First-principles data

Q: What does PBEsol+D3(BJ) give for a neutral P monovacancy (V_P) (site 3 of 4) in InAl2P3 (space group Pmm2, No. 25) (24 atoms per supercell, pure elements as reference) (remark: doubtful: it includes the strain energy of another functional's geometry)?
A: The defect formation energy is 3.6 eV.

Q: What does DFT (r2SCAN) give for a (100)-oriented surface of SrSnP (space group P4/nmm, No. 129) (t_film = 4.3 Å)?
A: The density of states within about 0.2 eV of the Fermi level is 0.312 states/eV per atom.

Q: What does hybrid DFT (HSE06) give for a (11-20)-oriented surface of MgZn2Se3 (space group P3m1, No. 156) (t_film = 6.1 Å)?
A: The ionization potential is 6.4 eV.

Q: What does DFT-PBEsol give for a (110)-oriented surface of Zr2CN (space group P4/mmm, No. 123) (t_film = 9.2 Å)?
A: The work function is 3.0 eV.

Q: What does DFT-PBE give for N at the O position (N_O) (next to 1 Cu) in Sr2CuO4 (space group I4/mmm, No. 139) (on 1 of 20 sublattice sites)?
A: The lattice constant a is 3.922 Å, the lattice constant c is 12.33 Å, the mean distance from the doped site to its nearest neighbour is 1.838 Å and the change in volume per atom is 1.067 %.

Q: What does WC give for ilmenite MgSnO3?
A: The hole mass (harmonic mean over directions) is 1.853 m_e.

Task: estimate the SevenNet-l3i5 (machine-learned potential) result for a (100)-oriented surface of ordered In0.2Ga0.8As (space group Imm2, No. 44) (t_film = 8.3 Å).
Answer: surface energy 0.5 J/m²

In the lab, bulk KF (Fm-3m) shows an optical gap of 9.8 eV (lowest absorption peak).
Q: What does DFT-PBE give for a (110)-oriented surface of carobbiite (KF) (t_film = 11.3 Å)?
A: The calculated band gap is 4.9 eV.

Experiment gives undoped ZnSe0.5Te0.5 (alloy, F-43m) a band gap of 2.3 eV.
Task: estimate the PBE0@PBE result for neutral Zn on the Te site (Zn_Te) in ordered ZnSe0.5Te0.5 (space group P3m1, No. 156) (36 atoms per supercell).
Answer: calculated widest gap near the Fermi level 1.829 eV and calculated gap between filled and empty levels 1.829 eV

Q: What does DFT (r2SCAN) give for a neutral Si monovacancy (V_Si) (site 6 of 9) in Si9C (space group R3m, No. 160) (40 atoms per supercell)?
A: The density of states within about 0.4 eV of the Fermi level is 0.135 states/eV per atom.

Task: estimate the DFT-PBE result for Cs6TeSF2 (space group Fm-3m, No. 225).
Answer: volume 40 Å³ per atom

Q: What does DFT (LDA) give for the (100) surface of Cd3STe2 (space group I-4m2) (9.1 Å film) (remark: doubtful: it includes the strain energy of another functional's geometry)?
A: The surface energy is 0.4 J/m².

Task: estimate the DFT (r2SCAN) result for B at the C position (B_C) (next to 3 Ge and 1 Si) in GeSi3C (space group P1, No. 1) (on 1 of 6 sublattice sites) (remark: doubtful: it includes the strain energy of another functional's geometry).
Answer: substitution energy -0.6 eV

Task: estimate the MACE-MPA-0 (machine-learned potential) result for RhCo (space group P63/mmc, No. 194).
Answer: shear modulus (Hill average) 114.4 GPa, Young's modulus (Hill average) 293.1 GPa, elastic constant C11 413.8 GPa, elastic constant C12 168.2 GPa, elastic constant C13 115.0 GPa and elastic constant C33 391.5 GPa

Task: estimate the DFT (r2SCAN) result for HfGeSn2O8 (space group I-4m2).
Answer: energy of formation -1.9 eV per atom

Task: estimate the DFT-PBE result for a neutral As monovacancy (V_As) (next to 1 Al and 3 Ga) in Ga5AlAs6 (space group C222, No. 21) (24 atoms per supercell) (remark: doubtful).
Answer: net spin moment of the cell 0.072 μB and largest spin moment on one atom 0.009 μB

Task: estimate the DFT-PBE result for a (010)-oriented surface of ordered PdSi0.5Ge0.5 (space group Pmc21, No. 26) (t_film = 6.2 Å) (remark: doubtful: it includes the strain energy of another functional's geometry).
Answer: surface energy 1.4 J/m²

Q: What does DFT-PBE give for the (110) surface of YCu (space group Pm-3m) (12.1 Å film)?
A: The density of states within about 0.2 eV of the Fermi level is 0.735 states/eV per atom.

Q: What does PBE+D3(BJ) give for a neutral S vacancy (site 2 of 4) in MoSSe (space group P3m1) (36-atom cell, from the pure elements)?
A: The defect formation energy is 3.4 eV.

Task: estimate the vdW-DF2 result for a sheet of tetradymite-type Bi2Te2Se (space group R-3m) (1 layer).
Answer: ionization potential 5.7 eV

Task: estimate the SevenNet-l3i5 (machine-learned potential) result for Mg2Li3NiIn2 (space group P-4m2, No. 115).
Answer: volume 17 Å³ per atom

Task: estimate the DFT-PBE result for a (100) film of ordered Sn0.5Si0.5 (about 11 Å thick, with germanium in place of the outermost silicon).
Answer: mean distance to the nearest neighbour 2.774 Å, height between the outermost atoms 8.535 Å and distance from a replaced site to the nearest atom of the rest of the film 2.820 Å

Q: What does PBE+D3(BJ) give for a neutral native Te interstitial (Te_i) in ordered HfS0.5Se0.5Te (space group Cm, No. 8) (36 atoms per supercell)?
A: The density of states within about 0.4 eV of the Fermi level is 0.185 states/eV per atom.

Task: estimate the DFT (r2SCAN) result for LuNaSSe (space group I41md).
Answer: lattice constant a 5.581 Å and lattice constant c 11.58 Å